Calculated properties

1. Sc₄GeTe₃ (Pm3̄m, No. 221), +2% biaxial strain in the (001) plane: MS-B86bl volume 25 Å³/atom
2. HfTa2NbC3 (R3m): PBEsol volume 13 Å³/atom
3. Co₅CuIn₆ (Cmmm, No. 65): SevenNet-0 (machine-learned potential) volume 16 Å³/atom
4. Au6In5 (C2/m), -1.5% uniaxial strain along [100]: SevenNet-l3i5 (machine-learned potential) (remark: doubtful: it relaxed to a cell whose proportions differ from the given one's by over 8%) volume 22 Å³/atom
5. RbLuS₂ (P6₃/mmc, No. 194): PBEsol volume 25 Å³/atom; vs experiment: RbLuS2 (R-3m): volume 26.25 Å³/atom (293 K, diffraction)
6. ZnSc₄As₄S (R3m, No. 160): MACE-MPA-0+D3(BJ) (machine-learned potential) volume 27 Å³/atom
7. ordered CuGa₀.₅Al₀.₅S₂ (C2, No. 5): HSE06 volume 19 Å³/atom
8. Cs₃K₂AgSb₂ (R3̄m, No. 166): r2SCAN volume 42 Å³/atom